Computed values

Compound & Space group & System & Functional & Volume [Å³ per atom] & observed \\
\hline
CdTe (cadmium telluride) & - & uniaxial strain ε = +1.6% along [110] & PBE+D4 & 34.7 & unstrained CdTe (F-43m): volume 34.01 Å³/atom (diffraction) \\
HfTiB4 (hafnium titanium boride) & Pmmm & - & PET-OMAD-S (machine-learned potential) & 9.1 & - \\
zinc-blende SiGe & - & -1.6% isotropic strain within the (001) plane & Tersoff (force field) & 20.9 & - \\
YLi2B2C & I4/mmm & - & DFT (r2SCAN) & 12.9 & - \\
diamond (C) & - & uniaxial strain ε = +0.8% along [001] & PBE+D4 & 5.7 & unstrained C (Fd-3m): volume 5.67 Å³/atom (313 K, diffraction) \\
rutile RuO2 & - & -3% isotropic strain within the (001) plane & DFT (PBEsol) & 9.9 & unstrained RuO2 (P42/mnm): volume 10.45 Å³/atom (diffraction) \\
pyrite-type OsS2 & - & - & WC & 14.8 & volume 14.79 Å³/atom (diffraction) \\
NaInO2 (sodium indium oxide) & R-3m & - & DFT-LDA & 11.9 & - \\
C15 HfW2 & - & uniaxial strain ε = +1% along [111] & DFT (PBE) & 18.5 & unstrained HfW2 (Fd-3m): volume 18.08 Å³/atom (diffraction) \\
B2 ScCd & - & - & PBE+rVV10L & 21.9 & - \\
Mg8SnSi3 (magnesium tin silicide) & Pm-3m & - & DFT (PBEsol) & 22.1 & - \\
TiSiC2 & R3m & +2% isotropic strain within the (0001) plane & WC & 12.0 & - \\
Nowotny–Juza LiZnP & - & under an applied pressure of 12 GPa & PBEsol+D3(BJ) & 13.0 & LiZnP (F-43m) at ambient pressure: volume 16.08 Å³/atom (diffraction) \\
wurtzite GeC & P63mc & -1% biaxial strain in the (0001) plane & PET-OMAD-S+D3(BJ) (machine-learned potential) & 11.5 & - \\
BaB6 (barium boride) & Pm-3m & - & DFT (PBEsol) & 10.9 & volume 11.11 Å³/atom (diffraction) \\
t-ZrO2 & - & - & PET-OMat-S (machine-learned potential) & 11.6 & volume 11.16 Å³/atom (diffraction) \\
B1 ZnO & - & - & DFT (PBE) & 10.2 & ZnO (P63mc): volume 11.80 Å³/atom (diffraction) \\
BaMg2P2 & P-3m1 & - & DFT-LDA & 23.9 & - \\
Ti & Fm-3m & at 8 GPa & DFT (PBE) & 16.3 & Ti (P63/mmc) at ambient pressure: volume 17.64 Å³/atom (diffraction) \\
AlN (aluminum nitride) & - & -1.2% isotropic strain within the (0001) plane & r2SCAN+D4 & 10.1 & unstrained AlN (P63mc): volume 10.43 Å³/atom (diffraction) \\
CaGe (calcium germanide) & Cmcm & - & BLYP & 26.2 & - \\
MgGeN2 & R3m & -0.75% biaxial strain in the (0001) plane & DFT (PBEsol) & 11.8 & - \\
2H delafossite AgInO2 & - & - & DFT (PBEsol) & 14.7 & AgInO2 (R-3m): volume 14.63 Å³/atom (diffraction) \\
AgI (silver iodide) & Fm-3m & - & MACE-MPA-0 (machine-learned potential) & 29.3 & AgI (P6mm): volume 34.45 Å³/atom (diffraction) \\
NiAs-type SnCu & P63/mmc & under an applied pressure of 2 GPa & SevenNet-l3i5 (machine-learned potential) & 18.8 & SnCu (P63/mmc) at ambient pressure: volume 19.33 Å³/atom (diffraction) \\
intermetallic AuCuAl2 & P3m1 & - & PET-MAD-S 1.6 (machine-learned potential) & 15.2 & - \\
ZrTi2C3 (zirconium titanium carbide) & P-3m1 & - & PET-MAD-S 1.6 (machine-learned potential) & 11.2 & - \\
AlB2-type HfB2 & P6/mmm & - & DFT (PBEsol) & 9.8 & volume 9.90 Å³/atom (diffraction) \\
AlTiC2 & R-3m & - & DFT (r2SCAN) & 9.9 & - \\
AlSb (aluminum antimonide) & - & - & PET-OMat-S+D3(BJ) (machine-learned potential) & 29.1 & volume 28.86 Å³/atom (diffraction) \\
antiperovskite Ti3InN & - & - & DFT (PBEsol) & 14.3 & - \\
intermetallic TaWMo2 & Fm-3m & - & DFT (PBE) & 16.3 & - \\